Calculated properties

Within r²SCAN, TaRhNi (space group P6<sub>3</sub>/mmc) is found to have a formation energy of -0.43 eV per atom.
Within HSE, Cs4Au4Se2TeS (space group Imm2) is found to have a calculated smallest direct gap of 2.795 eV.
t-lanthanum orthovanadate was studied in PET-OMAD-S (machine-learned potential), where its volume equals 15.5 Å³ per atom. When LaVO4 (P21/c) is measured, the volume is 13.91 Å³/atom (diffraction).
Rb<sub>2</sub>NaGaI<sub>4</sub> (space group P2/m) was studied in GGA-PBEsol, where its lowest optical phonon at the zone centre (negative if imaginary) equals 25.85 cm⁻¹, its mean electronic relative permittivity equals 3.828 and its long-wavelength refractive index (mean over directions) equals 1.957.
Cu2O (space group Pn-3m) (-1.5% uniaxial strain along [110]) was studied in GGA-PBEsol, where its energy relative to the unstrained cell equals 0.127 meV/atom and its uniaxial stress, positive in tension equals -0.216 GPa.
InAl3P3Bi (space group P3m1) was studied in r²SCAN, where its lowest optical phonon at the zone centre (negative if imaginary) equals 40.49 cm⁻¹.
Pt<sub>2</sub>Au (space group Fmmm) was studied in r²SCAN, where its density of states within about 0.4 eV of the Fermi level equals 1.046 states/eV per atom and its highest zone-centre vibration of the computed cell equals 175.6 cm⁻¹.
K<sub>3</sub>H<sub>2</sub>Br (space group P-3m1) was studied in r²SCAN, where its volume equals 27.4 Å³ per atom.
ordered Sn<sub>0.25</sub>Ge<sub>0.5</sub>Si<sub>0.25</sub>O<sub>2</sub> (space group P-4) was studied in GGA-PBEsol, where its lowest optical phonon at the zone centre (negative if imaginary) equals 30.39 cm⁻¹, its mean electronic relative permittivity equals 2.755, its long-wavelength refractive index (mean over directions) equals 1.660 and its birefringence (extraordinary less ordinary index) equals 0.040.
Within HSE, SrMgPt<sub>2</sub>Sn (space group I-4m2) is found to have a density of states within about 0.2 eV of the Fermi level of 0.380 states/eV per atom.
Within r2SCAN+rVV10, GeBi<sub>2</sub>Se<sub>4</sub> (space group R3m) (remark: doubtful: the gap is so narrow that the bands may be inverted) is found to have a hole mass (harmonic mean over directions) of 0.377 m_e.
Within PET-MAD-S 1.6 (machine-learned potential), CdZnSi2As4 (space group I-4) is found to have an elastic constant C44 of 50.50 GPa, a Poisson's ratio (Hill average) of 0.256, a longitudinal speed of sound in a polycrystal of 4.923 km/s, a transverse speed of sound in a polycrystal of 2.820 km/s and an elastic Debye temperature of 329.3 K.